When DyNbO4 (C2/c) is calculated with DFT-r2SCAN, the bulk modulus is 156 GPa.

We ran DFT-r2SCAN on SrLaNiRuO₆ (Pc, monoclinic) and found that its bulk modulus is 162 GPa.

When T2-MgAl₂C₂ (P-3m1, trigonal) is calculated with r2SCANh, the computed least direct gap is 3.96 eV, the density is 3.00 g/cm³ and the energy above competing phases is -36 meV/atom.

We ran DFT-r2SCAN on Nb₆AuIn (P4/mmm, tetragonal) and found that its volume is 18.3 Å³/atom.

We ran DFT-r2SCAN on the (231) surface of TaPt₄ (I4/m, tetragonal) and found that its surface energy is 2.05 J/m2.

When the (100) surface of La2MgSi2 (P4/mbm) is calculated with DFT-r2SCAN, the surface energy is 1.18 J/m2.

We ran DFT-r2SCAN on P as a dilute alloying solute in trigonal V₆C₅ and found that its heat of solution of P is 0.92 eV, its heat of solution of P at saturation is 2.63 eV and its change of volume by one atom of P is 10.0 Å³.

When rock-salt PrBi is calculated with r2SCAN+rVV10 (remark: 4f levels left out), the computed band gap is 0.00 eV.

When Ruddlesden-Popper Sr₃Fe₂O₇ is calculated with DFT-r2SCAN, the volume is 12.3 Å³/atom. When Sr3Fe2O7 (P4/mmm) is measured, the volume is 12.60 Å³/atom (diffraction).

When Sc₄Sb₃Se (Cmmm, orthorhombic) is calculated with r2SCAN+rVV10, the elongation of the equilibrium shape is 1.07, the flatness of the equilibrium shape is 1, the mean surface energy of the equilibrium shape is 0.687 J/m², the formation energy of a 5 nm particle is -1.154 eV per atom and the sphericity of the equilibrium shape is 0.81.

When Ta₃Te₂ (I4/mmm, tetragonal) is calculated with r2SCAN+D4, the mean surface energy of the equilibrium shape is 0.43 J/m², the share of the equilibrium shape on its main form of face is 70 %, the flatness of the equilibrium shape is 5.09, the elongation of the equilibrium shape is 1, the sphericity of the equilibrium shape is 0.62 and the formation energy of a 5 nm particle is -0.172 eV per atom.

We ran DFT-r2SCAN on MnFeGa₂ (P4/mmm, tetragonal) and found that its net magnetic moment is 0.00 μB/atom.

We ran the study of adsorption in HSE06 (starting from r2SCAN's structures) on the (010) surface of HfCuGe (Pnma, orthorhombic) and found that its adsorption energy of O by HSE06 is -2.555 eV.

When La₇Ga₁₆MoO₃₆ (Cm, monoclinic) is calculated with DFT-HSE06, the computed least direct gap is 2.52 eV.

When SrCd₂P₂ (P-3m1, trigonal) is calculated with r2SCAN+rVV10, the density is 5.26 g/cm³, the energy above competing phases is -93 meV/atom and the cohesive energy is 3.09 eV/atom.

When LiBC (P6₃/mmc, hexagonal) is calculated with r2SCAN+rVV10, the shear modulus is 142 GPa and the Young's modulus is 328 GPa.

We ran revTPSS on Sc₃GeN₂ (P6₃/mmc, hexagonal) and found that its volume is 13.9 Å³/atom.

When ordered Cd₀.₅Zn₀.₅Se (P-4m2, tetragonal) is calculated with DFT-HSE06, the net magnetic moment is 0.00 μB/atom.

When MgHf₃Pt₂ (Pmc2₁, orthorhombic) is calculated with DFT-r2SCAN, the volume is 20.0 Å³/atom.

We ran HSE06 with spin-orbit coupling on Pb₄Bi₂Se₇ (C2/m, monoclinic) and found that its excess of the least direct gap over the band gap by HSE06 with spin-orbit coupling is 0.11 eV and its narrowing of HSE06's band gap by spin-orbit coupling is 0.42 eV.

We ran G0W0@r2SCAN (with r2SCAN's spin-orbit coupling added) on AgAlO2 (P63/mmc) and found that its computed least direct gap by G0W0 with spin-orbit coupling is 4.05 eV and its computed excess of the least direct gap over the band gap by G0W0 with spin-orbit coupling is 1.12 eV.

When the (331) surface of FeRu₁₆Si₁₅ (Fm-3m, cubic) is calculated with DFT-r2SCAN, the surface energy is 2.06 J/m2.

We ran r2SCAN+rVV10 on La3Mg7In4 (Immm) and found that its bulk modulus is 46 GPa.

When the (10-10) surface of Sc2SnC (P63/mmc) is calculated with RPBE, the adsorption energy of N by RPBE is -0.71 eV.